Simulation summary

rhombohedral SrCaPt3Zn [R3m], at 20 GPa by DFT-r2SCAN -> ΔV/V -12.05 %
Ag8InSn3 [Imm2] by r²SCAN+SOC (remark: doubtful: it includes the strain energy of another functional's geometry) -> heat of formation 0.0 eV per atom
orthorhombic GaAl2N3 [Immm] by MN12-SX -> computed minimum direct band gap 4.668 eV; vs lab value: GaAl2N3 (alloy, P63mc): band gap = 4.87 eV (film, optical transmittance and reflectance)
trigonal barium calcium tantalate [P-3m1], +1.5% shear strain between [1-100] and [11-20] by DFT-HSE06 -> computed electronic band gap 4.8 eV
tetragonal iron diphosphide [I4/mcm] by DFT-r2SCAN -> volume per atom 12 A^3/atom
tetragonal HfNi5Al4 [P4/mmm] by vdW-DF3-opt2 -> volume per atom 13 A^3/atom
KLiPdCl6 [P312], -1.6% biaxial strain in the (11-20) plane by DFT-r2SCAN -> volume per atom 26 A^3/atom
tetragonal ordered Ge0.5Si0.5C [P-4m2], -1.2% biaxial strain in the (001) plane by TM -> computed minimum direct band gap 1.838 eV